| formula | symmetry | system | theory | remark | result | observed |
|---|---|---|---|---|---|---|
| CsLuTe2 | R-3m, rhombohedral | neutral Cs monovacancy, supercell size: 28 atoms | HSE06 hybrid DFT | - | calculated largest energy gap near the Fermi level 2.071 eV; calculated energy separation between the highest filled and lowest empty states 0.000 eV | - |
| Bi4Si3O12 | I-43d | Mo substituting for Si, 1 in 6 | HSE06 hybrid DFT | - | calculated largest energy gap near the Fermi level 2.781 eV; calculated energy separation between the highest filled and lowest empty states 2.118 eV | undoped Bi4Si3O12 (I-43d): optical gap = 4.35 eV (single crystal, transmission cut-off wavelength) |
| Na2ScCrSe4 | P2/m | - | DFT (PBEsol) | - | calculated largest energy gap near the Fermi level 0.564 eV; calculated energy separation between the highest filled and lowest empty states 0.564 eV | - |
| triclinic copper tungstate | - | - | PBE0-1/3 | not the ground state; doubtful | calculated largest energy gap near the Fermi level 4.856 eV | band gap = 2.3 eV |
| RuSi7Ge8 | P-4m2, tetragonal | dopants on mutually distant sites | B1WC | - | calculated largest energy gap near the Fermi level 0.669 eV; calculated energy separation between the highest filled and lowest empty states 0.669 eV | - |
| langasite-type La3Ga5SnO14 | - | - | TPSSh | - | calculated largest energy gap near the Fermi level 4.595 eV; calculated energy separation between the highest filled and lowest empty states 4.595 eV | band gap = 4.6 eV (UV-vis absorption edge) |
| AgSe3I | Pmna | Br substituting for Se (3-fold site), 1 in 24 | DFT (PBEsol) | doubtful | calculated largest energy gap near the Fermi level 0.397 eV | - |
| Sn4PtSe10 | P-3m1, trigonal | - | r2SCAN+rVV10 | - | calculated largest energy gap near the Fermi level 0.208 eV; calculated energy separation between the highest filled and lowest empty states 0.208 eV | - |
| GaAlAs2 | P1, triclinic | neutral interstitial Ga, supercell size: 24 atoms | PBEsol+D3(BJ) | - | calculated largest energy gap near the Fermi level 0.364 eV; calculated energy separation between the highest filled and lowest empty states 0.000 eV | - |
| Mg7ZnO8 | Pmmm | P substituting for O (site 1 of 4), 1 in 16 | HSE06 hybrid DFT | doubtful: a hybrid seldom loses a moment, so this one has probably kept a false state from its start | calculated largest energy gap near the Fermi level 3.044 eV; calculated energy separation between the highest filled and lowest empty states 0.000 eV; cell spin magnetic moment 0.000 Bohr magnetons; max. atomic spin moment m_s 0.000 Bohr magnetons | - |
| K2LiAlH6 | Fm-3m, cubic | neutral H monovacancy, supercell size: 40 atoms | DFT-LDA | - | calculated largest energy gap near the Fermi level 1.465 eV; calculated energy separation between the highest filled and lowest empty states 0.103 eV | - |
| zirconium germanate (ZrGeO4) | C2/c, monoclinic | substitutional Sc impurity at the Zr site, 1-in-4 replacement | PBE0 | doubtful: a hybrid seldom loses a moment, so this one has probably kept a false state from its start | calculated largest energy gap near the Fermi level 5.776 eV; calculated energy separation between the highest filled and lowest empty states 0.000 eV; cell spin magnetic moment 0.000 Bohr magnetons; max. atomic spin moment m_s 0.000 Bohr magnetons | - |
| CuCNS | P6_3mc, hexagonal | substitutional Rh impurity at the Cu site, 5.56% Rh substitution | DD-r2SCANH | doubtful | calculated largest energy gap near the Fermi level 2.550 eV | undoped CuCNS (P63mc): band gap = 3.6 eV |
| SnZrO3 | R-3, rhombohedral | neutral Sn monovacancy, supercell size: 40 atoms | HSE06 hybrid DFT | - | calculated largest energy gap near the Fermi level 2.920 eV; calculated energy separation between the highest filled and lowest empty states 0.275 eV | - |
| Sr3Hf3HO8 | I4, tetragonal | dopants on mutually distant sites | DFT (PBEsol) | doubtful: the moment doesn't fit the electron count, so bands are partly filled on this k-mesh | calculated largest energy gap near the Fermi level 3.471 eV; calculated energy separation between the highest filled and lowest empty states 0.000 eV | - |
| MgZn3Sn2O8 | Imm2, orthorhombic | substitutional Ga impurity at the Zn site (6-fold site), 1-in-6 replacement | HSE06 hybrid DFT | - | calculated largest energy gap near the Fermi level 2.511 eV; calculated energy separation between the highest filled and lowest empty states 0.000 eV | - |